## Sc8BiSbTe6 (space group Fmm2, #42), -2% uniaxial strain along [010]
GGA-PBEsol results
volume: 24.9 Å³/atom

## LiAgAlInS4 (space group I-4)
PET-OMat-S (machine-learned potential) results
volume: 22.4 Å³/atom

## Nb4CO2N (space group P4/mmm, #123)
r2SCAN meta-GGA results
volume: 11.6 Å³/atom

## Ta3CrAl2C2 (space group P3m1), +2% biaxial strain in the (0001) plane
SOGGA results
volume: 13.6 Å³/atom

## pyrite-type LiO2
DFT-LDA results
volume: 8.6 Å³/atom
experiment: LiO2 (Fm-3m): volume = 8.59 Å³/atom (diffraction)

## Zn5Hg2Se7 (space group R3m)
GGA-PBEsol results
volume: 24.2 Å³/atom

## ZnCdMnNbO6 (space group P1, #1), spins alternating (100) planes
r2SCAN meta-GGA results
volume: 11.3 Å³/atom

## Ga2Te5 (space group Cmc21, #36)
PET-MAD-S 1.6+D3(BJ) (machine-learned potential) results
volume: 32.1 Å³/atom

## SrCa3Hf4Sb8 (space group R-3m, #166), at 2 GPa
PET-MAD-S 1.6 (machine-learned potential) results
volume: 27.4 Å³/atom

## BaAlSiF (space group P4/nmm, #129)
DFT-LDA results
volume: 20.6 Å³/atom

## Nb2V3Mo (space group R-3m, #166)
r2SCAN+SOC results
volume: 15.6 Å³/atom

## high-pressure orthorhombic FeP4
r2SCAN meta-GGA results
volume: 14.1 Å³/atom
experiment: volume = 14.13 Å³/atom (diffraction)